DFT results

Ga3PAsSb (space group Imm2), on the lattice of In3PAsSb / PET-OMat-S (machine-learned potential) / lowest optical phonon at the zone centre (negative if imaginary) 62.72 cm⁻¹
Sn2GeSiO8 (space group Cmmm), -0.5% biaxial strain in the (010) plane / rigid-ion Morse (force field) / energy relative to the unstrained cell 1.104 meV/atom / mean in-plane stress, positive in tension -3.454 GPa
rock-salt BaS (space group Fm-3m) / PBE / hole mass (harmonic mean over directions) 0.576 m_e
ZrVSi4 (space group P2) / PBEsol / energy of formation -0.56 eV/atom
SnGe3O8 (space group Cmmm) / r²SCAN+D3(BJ) / volume 10.0 Å³/atom
CrFeNi2 (space group Pmmm) / PBEsol / density 8.702 g/cm³ / mean distance to the nearest neighbour 2.427 Å / lattice constant a 2.459 Å / lattice constant b 3.593 Å / lattice constant c 4.864 Å / mean distance from the Cr site to its 12 nearest neighbours 2.479 Å
PtNiSi4 (space group R-3m), at 2.5 GPa / PBEsol / density of states within about 0.2 eV of the Fermi level 0.320 states/eV per atom
Si5C4Ge (space group Imm2), -0.75% isotropic strain within the (001) plane / r2SCAN / lattice constant a 3.135 Å / lattice constant b 16.30 Å / lattice constant c 4.618 Å / density 3.674 g/cm³ / mean distance to the nearest neighbour 1.937 Å / shortest distance from Ge to its first shell of neighbours 2.270 Å
Sc2MnSe4 (space group Fd-3m), -3% strain applied along the [001] axis / PBEsol / net moment 0.71 μB/atom; vs measured: unstrained Sc2MnSe4 (Fd-3m): saturation moment per atom 0.6786 μB (single crystal, in a saturating field, 0.5 K, pulsed-field magnetization to 23 T)
Si2GeO6 (space group C222), +2% biaxial strain in the (001) plane / GLLB-SC / mean electron mass 0.60 m_e
HgZnSe2 (space group P3m1), P = 3 GPa / r2SCAN / lattice constant a 4.092 Å / lattice constant c 27.38 Å / density 7.090 g/cm³ / mean distance to the nearest neighbour 2.481 Å / shortest distance from Hg to its first shell of neighbours 2.589 Å / longest distance from Hg to its first shell of neighbours 2.614 Å
Ag2NiSn (space group Fm-3m), P = 6 GPa / PET-OMat-S (machine-learned potential) / volume 16.4 Å³/atom
CuAlAsI, sheet, +4.8% biaxial strain in its plane / PBE+D3(BJ) (remark: doubtful) / work function 4.13 eV
NiCo2Al6 (space group P4/mmm), P = 4 GPa / PBE / volume 14.6 Å³/atom
LuB3O6 (space group C2) / MACE-MPA-0 (machine-learned potential) / shear modulus (Hill average) 23.60 GPa / Young's modulus (Hill average) 64.97 GPa
3R-MoSe2 / LDA (remark: without LO-TO splitting) / top optical phonon 352 cm-1; vs measured: MoSe2 (2H, P63/mmc): highest zone-centre phonon 353 cm⁻¹ (few layers, film, 2 layers, 300 K, confocal Raman)
PbCdSeTe (space group R3m), -1% isotropic strain within the (0001) plane / PET-MAD-S 1.6 (machine-learned potential) / energy relative to the unstrained cell 1.437 meV/atom / mean in-plane stress, positive in tension -0.786 GPa
GaAlN2 (space group P3m1), +1.5% biaxial strain in the (0001) plane / r²SCAN+D4 / computed band gap 3.23 eV
HfRuNiSi2 (space group I-4m2) / PET-OMat-S (machine-learned potential) / shear modulus (Hill average) 81.24 GPa / Young's modulus (Hill average) 212.8 GPa / elastic constant C11 261.1 GPa / elastic constant C12 153.8 GPa / elastic constant C13 132.2 GPa / elastic constant C33 322.4 GPa
Li2HfMoO6 (space group R3) / HSE06@PBE / computed smallest direct gap 4.429 eV
Sn6SSe2Te3 (space group C2/m) / PET-OMat-S (machine-learned potential) (remark: without LO-TO splitting) / top optical phonon 134 cm-1
MgCd4Se2Te3 (space group I-4m2) / PBEsol / energy of formation -0.56 eV/atom
In3AlSb4 (space group Pmm2) / r²SCAN+D3(BJ) / computed smallest direct gap 0.607 eV
HfSi3O8 (space group C2/m) / PBE / volume 9.1 Å³/atom
Cs4TiSnCl12 (space group P4/mmm), P = 0.5 GPa / LDA / volume 26.7 Å³/atom
MnFeNi6 (space group P4/mmm) / PBE / lattice constant a 3.557 Å / lattice constant c 7.111 Å / density 8.542 g/cm³ / mean distance to the nearest neighbour 2.500 Å / shortest distance from Ni to its first shell of neighbours 2.494 Å / longest distance from Ni to its first shell of neighbours 2.536 Å
Al2AsSb (space group P-4m2) / LDA / mean electron mass 0.14 m_e
ZrIn3 (space group Pm-3m) / PBEsol / energy of formation -0.25 eV/atom
Sr2ZrTiO6 (space group P4/mmm) / PBE / lattice constant a 5.725 Å / lattice constant c 4.085 Å / density 5.089 g/cm³ / mean distance to the nearest neighbour 2.166 Å
AgCuBr2 (space group P-4m2) / PBE+D4 / volume 23.6 Å³/atom
BVO4 (space group I-4) / PBEsol (remark: without LO-TO splitting) / top optical phonon 1082 cm-1
Eu2SiS4 (space group P21/m) / PBE+U / volume 24.6 Å³/atom; vs measured: volume 23.93 Å³/atom (100 K, diffraction)